Simulation summary

With CAM-B3LYP, we obtain for zinc-blende indium phosphide (structure from r2SCAN with the rVV10 vdW correction) a theoretical least direct gap of 3.71 eV. When it is measured, the band gap is 1.29 eV (zincblende, 300 K).

Calculations on alpha-manganese sulfate with r2SCAN yield a volume of 12.1 Å³/atom. In the lab, it shows a volume of 12.09 Å³/atom (diffraction).

With vdW-DF3-opt2, we obtain for Cr2SiO4 (chromium(II) orthosilicate) (Fddd, no. 70) a formation energy of -2.09 eV/atom.

Calculations on rock-salt cesium hydride (Fm-3m, no. 225) with r²SCAN+D3 yield a volume of 31.6 Å³/atom. In the lab, it shows a volume of 32.40 Å³/atom (diffraction).

Calculations on millerite (nickel(II) sulfide) (R3m, no. 160) with PET-OMATPES (a learned potential that was trained on r²SCAN), at its own relaxed structure and not DFT's yield a volume of 13.6 Å³/atom. As measured, NiS (R3m) has a volume of 14.02 Å³/atom (diffraction).

With mTASK, we obtain for Hg3AsS4Br (P63mc) (on the r2SCAN structure) a theoretical least direct gap of 2.73 eV.

Calculations on Mn15 Si26 (I-42d, no. 122) with r²SCANh yield a theoretical least direct gap of 0.45 eV. Experiment gives Mn15 Si26 (I-42d) a band gap of 0.7 eV (single crystal, thermal gap, extrapolated to 0 K, corrected for MnSi precipitates, resistivity vs temperature).

Calculations on rhombohedral nickel subsulfide with vdW-DF3-opt2 yield a magnetic moment of 0.00 μB/atom.

With LAK, we obtain for KNb3O8 (potassium triniobate) (Cmcm, no. 63) a formation energy of -2.94 eV/atom.

With r2SCAN, we obtain for Ga4SnSe7 (Pc) a cohesive energy of 3.36 eV per atom.

With vdW-DF-cx, we obtain for B5 Ba1 K1 O9 (P21/c, no. 14) a volume of 12.3 Å³/atom. As measured, it has a volume of 12.29 Å³/atom (296 K, diffraction).

Calculations on rock-salt manganese(II) oxide (Fm-3m, no. 225) with revPBE (remark: without LO-TO splitting) yield a highest zone-center phonon of 161 cm-1. As measured, it has a highest zone-centre phonon of 293.6 cm⁻¹ (rhombohedrally distorted rock salt, type-II antiferromagnetic, single crystal, 4.3 K, inelastic neutron scattering).

Calculations on AuSe (gold monoselenide) (C2/m, no. 12) (structure from r2SCAN with the rVV10 vdW correction) with RPA yield a cohesive energy of 2.88 eV per atom.

With BLYP, we obtain for PtSe2 (platinum diselenide) (P-3m1, no. 164) (remark: it relaxed far from the starting structure) a lattice constant a of 3.820 Å and a lattice constant c of 10.914 Å. When it is measured, a = 3.724, c = 5.062 Å (trigonal, C6).

With vdW-DF3-opt2, we obtain for α-LiAlSi2O6 an isotropic shear modulus of 79.5 GPa, an isotropic Young's modulus of 200 GPa, an isotropic Poisson's ratio of 0.262, an elastic constant C11 of 216 GPa, an elastic constant C12 of 93.3 GPa and an elastic constant C13 of 104 GPa. Experiment gives it a shear modulus of 72 GPa (spodumene, single crystal, 298 K, isotropic average) and a Poisson's ratio of 0.26 (spodumene, isotropic Voigt-Reuss-Hill average from single-crystal elastic constants). Experiment gives LiAlSi2O6 (keatite type, P41212) a Young's modulus of 118 GPa (ceramic).

With rVV10, we obtain for Cr5Si3 (I4/mcm) a formation energy of -0.22 eV/atom. When it is measured, the formation enthalpy is -50.5 kcal/mol (298 K).